CdHgS2 (P3m1) by optB88-vdW => lowest optical phonon at the zone centre (negative if imaginary) 26.22 cm⁻¹
tetragonal germanium(IV) oxide, ε_[100] = +2%, uniaxial by GGA-PBEsol => lowest optical phonon at the zone centre (negative if imaginary) 158.7 cm⁻¹, mean electronic relative permittivity 4.436, long-wavelength refractive index (mean over directions) 2.106 [observed: unstrained GeO2 (P42/mnm): electronic permittivity 4.1 (in the basal plane); unstrained GeO2 (tetragonal, rutile, P42/mnm): refractive index 2.05]
TlLiI2 (P4/mmm) by RPBE => lowest optical phonon at the zone centre (negative if imaginary) -154.6 cm⁻¹
Sn₂InAu (P-3m1, No. 164) by PET-OMat-S (machine-learned potential) => lowest optical phonon at the zone centre (negative if imaginary) 38.93 cm⁻¹
ZnCdTe₂ (R3m, No. 160), biaxial ε∥ = -1.5%, (0001) plane by GGA-PBEsol => lowest optical phonon at the zone centre (negative if imaginary) 31.18 cm⁻¹
Al2SbAs (P-4m2) by PET-OMat-S (machine-learned potential) => lowest optical phonon at the zone centre (negative if imaginary) 49.98 cm⁻¹
CsICl₂ (cesium dichloroiodate) (R-3m, No. 166) by LDA => lowest optical phonon at the zone centre (negative if imaginary) 53.67 cm⁻¹, mean electronic relative permittivity 3.903, long-wavelength refractive index (mean over directions) 1.976, birefringence (extraordinary less ordinary index) 0.510 [observed: refractive index 1.637 (at 589 nm, in the basal plane)]
vacancy-ordered double perovskite Rb2TiCl6 (Fm-3m) by r²SCAN => lowest optical phonon at the zone centre (negative if imaginary) 42.22 cm⁻¹
WMo3 (P2/m) by GGA-PBEsol => lowest optical phonon at the zone centre (negative if imaginary) 143.5 cm⁻¹
VTi₂HfSi₄ (Pmmm, No. 47) by PET-OMat-S (machine-learned potential) => lowest optical phonon at the zone centre (negative if imaginary) -38.69 cm⁻¹
InAlS3 (R3c) by MACE-MPA-0 (machine-learned potential) => lowest optical phonon at the zone centre (negative if imaginary) 79.67 cm⁻¹
gamma-TiAl (P4/mmm), -1.2% biaxial strain in the (100) plane by MACE-MPA-0 (machine-learned potential) => lowest optical phonon at the zone centre (negative if imaginary) 237.5 cm⁻¹